CMn3Zn [#221], biaxially strained by +2.4% in the (110) plane | HSE06 (remark: without LO-TO splitting) | top zone-centre optical mode: 613 1/cm
Bi2Sb4O8Se [P-1] | HSE06 (remark: without LO-TO splitting) | top zone-centre optical mode: 740 1/cm
Cd6PdPtSr2 [#38] | r²SCAN (remark: without LO-TO splitting) | top zone-centre optical mode: 168 1/cm
AgInGeSe4 [I-4], +1% uniaxial strain along [001] | MACE-MPA-0 (machine-learned potential) (remark: without LO-TO splitting) | top zone-centre optical mode: 233 1/cm
Mg5Te6Zn [#162], -2% strain applied along the [0001] axis | GGA-PBEsol (remark: without LO-TO splitting) | top zone-centre optical mode: 299 1/cm
Cu3Au-type Ir3Ti | GGA-PBEsol (remark: without LO-TO splitting) | top zone-centre optical mode: 217 1/cm
tantalum disulphide (TaS2) [#166] | vdW-DF (remark: without LO-TO splitting) | top zone-centre optical mode: 356 1/cm [observed: TaS2 (2H, P63/mmc): highest zone-centre phonon 400 cm⁻¹ (Raman spectroscopy)]
Ge2SiSn [#156], +1.5% strain applied along the [1-100] axis | PET-OMat-S (machine-learned potential) (remark: without LO-TO splitting) | top zone-centre optical mode: 370 1/cm
As5Ga4In [#160] | GFN1-xTB (tight binding) (remark: without LO-TO splitting) | top zone-centre optical mode: 256 1/cm
BaCu2In [R-3m] | PET-OMat-S (machine-learned potential) (remark: without LO-TO splitting) | top zone-centre optical mode: 178 1/cm
Cu5Mg [#191] | HSE06 (remark: without LO-TO splitting) | top zone-centre optical mode: 297 1/cm
cobalt sulfoantimonide (CoSbS) [#31], with the lattice vectors of CoAsS | r²SCAN (remark: without LO-TO splitting) | top zone-centre optical mode: 451 1/cm
LaPt2ScZn [#119] | HSE06 (remark: without LO-TO splitting) | top zone-centre optical mode: 237 1/cm
Ag2Cl4Zn [#121] | HSE06 (remark: without LO-TO splitting) | top zone-centre optical mode: 276 1/cm
Cl4Cs2RbTl [#139] | r²SCAN (remark: without LO-TO splitting) | top zone-centre optical mode: 138 1/cm
CaCd2Sn2Sr [#156], with the lattice vectors of SrCaZn2Sn2 | r²SCAN (remark: doubtful: it relaxed to a cell whose proportions differ from the given one's by over 8%; without LO-TO splitting) | top zone-centre optical mode: 204 1/cm
Ag2GeS4Si [#42] | GGA-PBEsol (remark: without LO-TO splitting) | top zone-centre optical mode: 509 1/cm
B4Rh2Ta [#71] | HSE06 (remark: without LO-TO splitting) | top zone-centre optical mode: 763 1/cm
PdS4SeSn2Te [#1] | r²SCAN+D3(BJ) (remark: without LO-TO splitting) | top zone-centre optical mode: 314 1/cm
AlIn4PSb4 [#119] | PET-OMAD-S (machine-learned potential) (remark: without LO-TO splitting) | top zone-centre optical mode: 310 1/cm
IrLu2Ni3 [#166] | GGA-PBEsol (remark: without LO-TO splitting) | top zone-centre optical mode: 294 1/cm
NiAgPb4 [P4/mmm] | LDA (remark: without LO-TO splitting) | top zone-centre optical mode: 126 1/cm
F2FeO2Sr2 [#139] | GGA-PBEsol (remark: without LO-TO splitting) | top zone-centre optical mode: 480 1/cm
InAl4P3As2 [I-4m2] | PET-OMAD-S (machine-learned potential) (remark: without LO-TO splitting) | top zone-centre optical mode: 439 1/cm
Ni5Pd [#187] | PET-OMat-S (machine-learned potential) (remark: without LO-TO splitting) | top zone-centre optical mode: 284 1/cm
AlIn3Mg2O8 [#166], with the lattice vectors of Mg2AlGa3O8 | r²SCAN (remark: without LO-TO splitting) | top zone-centre optical mode: 797 1/cm
In4P3Sb [#121] | GGA-PBEsol (remark: without LO-TO splitting) | top zone-centre optical mode: 318 1/cm
RbBrF2 [P63/mmc] | BEEF-vdW (remark: without LO-TO splitting) | top zone-centre optical mode: 467 1/cm
zinc-blende GaAs [F-43m], +4.5% shear strain between [001] and [110] | bond-order (force field) (remark: without LO-TO splitting) | top zone-centre optical mode: 306 1/cm [observed: unstrained GaAs (F-43m): highest zone-centre phonon 267.5 cm⁻¹ (zone-centre TO phonon)]
CuH2K [#12] | vdW-DF-cx (remark: without LO-TO splitting) | top zone-centre optical mode: 1324 1/cm
Br3ClCs4 [#221], with the lattice vectors of Fr4ClBr3 | r²SCAN (remark: without LO-TO splitting) | top zone-centre optical mode: 69 1/cm
barium iron tantalate (Ba2FeTaO6) [#225] | GGA-PBEsol (remark: not the ground state; without LO-TO splitting) | top zone-centre optical mode: 777 1/cm